Calculated properties

At the GFN1-xTB (tight binding) level, zinc-blende BP (F-43m, No. 216) (remark: without LO-TO splitting) shows a maximum zone-center phonon frequency (no LO-TO splitting) of 783 cm^-1. In the lab, it shows a highest zone-centre phonon of 794 cm⁻¹ (zinc blende, 300 K, Raman scattering). At the MACE-MPA-0 (machine-learned potential) level, IrRh₄Fe₅ (P4/m, No. 83) (remark: without LO-TO splitting) shows a maximum zone-center phonon frequency (no LO-TO splitting) of 240 cm^-1.